First-principles data

## V2S5 (vanadium pentasulfide) (P21/m), +0.5% biaxial strain in the (001) plane
HSE06+D3(BJ) results
volume per atom: 19.2 Å³ per atom

## CoPSe (cobalt phosphoselenide) (P213)
OFR2 results
volume per atom: 14.3 Å³ per atom

## Ga3Al2P4Sb (R3m)
TM results
remark: doubtful: the cell isn't fully relaxed
volume per atom: 21.6 Å³ per atom

## beta-V2O5 (P21/m), -2.4% biaxial strain in the (001) plane
PET-OMAD-S+D3(BJ) (machine-learned potential) results
volume per atom: 10.7 Å³ per atom
measured: unstrained V2O5 (Pmmn): volume 12.80 Å³/atom (292 K, diffraction)

## ordered Al0.5Ga0.5N (P3m1), 2 + 2 superlattice
r²SCAN results
volume per atom: 10.9 Å³ per atom

## Sr4Bi2O (I4mm)
PBEsol+D3 results
remark: doubtful
volume per atom: 29.8 Å³ per atom

## CuIn4AlTe8 (P-42m)
GGA-PBEsol results
volume per atom: 32.9 Å³ per atom

## Cd4Co (I4/m), +0.75% biaxial strain in the (001) plane
PET-OMat-S (machine-learned potential) results
volume per atom: 19.7 Å³ per atom

## Ti5MoCo4 (P4/mmm), +1.5% biaxial strain in the (110) plane
r²SCAN results
volume per atom: 13.6 Å³ per atom

## ordered In0.5Ga0.5Sb (P-4m2)
PET-MAD-S 1.6 (machine-learned potential) results
volume per atom: 31.9 Å³ per atom

## rock-salt TiC (Fm-3m), +0.5% uniaxial strain along [110]
GFN1-xTB (tight binding) results
volume per atom: 9.8 Å³ per atom
measured: unstrained TiC (Fm-3m): volume 10.13 Å³/atom (diffraction)

## AgPO3 (silver metaphosphate) (C2/m)
r2SCAN+D4 results
volume per atom: 10.8 Å³ per atom
measured: AgPO3 (P21/c): volume 13.24 Å³/atom (293 K, diffraction)

## CaAg2 (Imma), +1.5% biaxial strain in the (010) plane
MACE-MPA-0 (machine-learned potential) results
volume per atom: 24.4 Å³ per atom
measured: unstrained CaAg2 (Imma): volume 23.05 Å³/atom (diffraction)

## Sc2SSe2 (C2/m)
LDA results
volume per atom: 21.4 Å³ per atom

## GaAl2P3 (Immm)
GGA-PBEsol results
volume per atom: 16.2 Å³ per atom

## AlIn3P3Sb (Pm)
r2SCAN+SOC results
volume per atom: 26.4 Å³ per atom

## TiNbPtAl3 (Amm2)
GGA-PBEsol results
volume per atom: 15.4 Å³ per atom

## Nb4As3P (C2)
LDA results
volume per atom: 16.4 Å³ per atom

## SrHfAu2 (P4/mmm)
HSE results
volume per atom: 23.4 Å³ per atom

## wurtz-stannite Cu2HgSiS4
LDA results
volume per atom: 18.3 Å³ per atom

## NOClF4 (I4cm), at 3 GPa
r2SCAN+D3(BJ) results
volume per atom: 12.6 Å³ per atom

## Rh (rhodium) (P63/mmc), +2% biaxial strain in the (0001) plane
vdW-DF2 results
volume per atom: 15.8 Å³ per atom
measured: unstrained Rh (Fm-3m): volume 13.75 Å³/atom (diffraction)

## TiNbP2 (P-3m1)
MACE-MPA-0 (machine-learned potential) results
volume per atom: 15.5 Å³ per atom

## In4PAs2Sb (I-42m)
PET-OMat-S (machine-learned potential) results
volume per atom: 30.4 Å³ per atom